Calculated properties

La4Y2O9 (C2/m)
functional: r²SCAN
heat of formation: -3.73 eV/atom

monoclinic Ag<sub>3</sub>SbS<sub>4</sub> (C2)
functional: r2SCAN+rVV10
theoretical electronic band gap: 0.73 eV

(110) monoclinic Ga<sub>2</sub>TaSbO<sub>8</sub> surface (P2/c)
functional: the study of adsorption in HSE06 (starting from r2SCAN's structures)
hybrid-DFT (HSE06) adsorption energy for *H: -1.45 eV

orthorhombic Mg<sub>2</sub>ZnO<sub>3</sub> (Immm)
functional: r²SCAN
density ρ: 4.77 g cm⁻³
decomposition energy (negative if stable): 30 meV atom⁻¹
cohesion energy: 4.73 eV/atom

(110) cubic RbLaTi<sub>2</sub>O<sub>6</sub> surface (Pm-3m)
functional: r2SCAN+rVV10
specific surface energy: 1.44 J m⁻²

Mg2ZnB30C6N24 (P-3)
functional: r²SCAN
density ρ: 2.37 g cm⁻³
cohesion energy: 6.60 eV/atom

rhombohedral Ni<sub>2</sub>Te<sub>3</sub> (R-3c)
functional: r²SCAN
compression modulus: 83 GPa

(10-11) rhombohedral NiPd<sub>3</sub>AlSi<sub>3</sub> surface (R3), NM calculation
functional: r²SCAN
specific surface energy: 0.88 J m⁻²

tetragonal zirconium digermanide (I4<sub>1</sub>/amd)
functional: r²SCAN
average volume per atom: 18.2 Å^3/atom
expt.: ZrGe2 (Cmcm): volume = 17.78 Å³/atom (diffraction)

AsO2 (Pna21)
functional: r2SCAN+rVV10
self-trapped hole (STH) binding energy: 0.54 eV
STH level depth: 1.39 eV

(10-2) monoclinic copper(II) metaphosphate surface (C2/c)
functional: r2SCAN+U+rVV10
specific surface energy: 0.97 J m⁻²

trigonal Nd<sub>6</sub>O<sub>7</sub>Se<sub>2</sub> (P-3m1)
functional: r²SCAN
remark: 4f moments left out
net magnetic moment μ: 0.00 μB per atom

monoclinic Pb<sub>2</sub>LaCl<sub>2</sub>F<sub>5</sub> (C2/m)
functional: r2SCAN+rVV10
average volume per atom: 17.0 Å^3/atom

(001) orthorhombic La<sub>2</sub>Ni<sub>2</sub>Sn<sub>3</sub>Sb surface (Pmma)
functional: RPBE
remark: on (001), next to La and Sb
DFT-RPBE H<sub>2</sub> dissociation barrier starting from the gas-phase molecule: 0.84 eV
transition-state energy E<sub>TS</sub> for dissociative adsorption of H<sub>2</sub> with the RPBE functional: 0.84 eV
RPBE energy of H<sub>2</sub> fragments coadsorbed on neighboring sites: 0.77 eV

rhombohedral Li<sub>2</sub>Fe<sub>3</sub>Ni<sub>18</sub>B<sub>6</sub> (R-3m)
functional: r²SCAN
compression modulus: 206 GPa

monoclinic Al<sub>4</sub>GeO<sub>8</sub> (C2/m)
functional: r²SCAN
compression modulus: 193 GPa

(110) tetragonal TiW<sub>4</sub> surface (I4/mmm)
functional: r²SCAN
electron work function: 4.81 eV

trigonal ScZr<sub>2</sub>O<sub>2</sub> (P-3m1)
functional: r²SCAN
heat of formation: -2.39 eV/atom

(-111) triclinic LiCaLu<sub>31</sub>O<sub>46</sub> surface (P1)
functional: r²SCAN
remark: may be polar
specific surface energy: 1.11 J m⁻²

tetragonal Zn<sub>2</sub>OSe (I-42d)
functional: derived from HSE06, and from the study of doping limits (r2SCAN, against HSE06's band edges)
width of the Fermi-level window between the doping limits: 2.77 eV

Nb5NiGe3 (P63/mcm)
functional: r²SCAN
density ρ: 8.55 g cm⁻³
decomposition energy (negative if stable): 54 meV atom⁻¹
cohesion energy: 5.86 eV/atom
DOS at the Fermi level: 0.45 per eV per atom

orthorhombic NiPtGeSi (Pmn2<sub>1</sub>)
functional: r²SCAN
average volume per atom: 14.3 Å^3/atom

tetragonal zinc tin nitride (P-4m2)
functional: the study of doping limits (r2SCAN+rVV10, against HSE06's band edges)
VBM-referenced Fermi energy at the hole-doping limit: 0.83 eV
n-type doping limit below the conduction band minimum: -1.16 eV

tetragonal Rb<sub>2</sub>SrSnO<sub>4</sub> (I-4)
functional: HSE
theoretical minimum direct band gap: 4.10 eV
density ρ: 4.13 g cm⁻³
decomposition energy (negative if stable): 38 meV atom⁻¹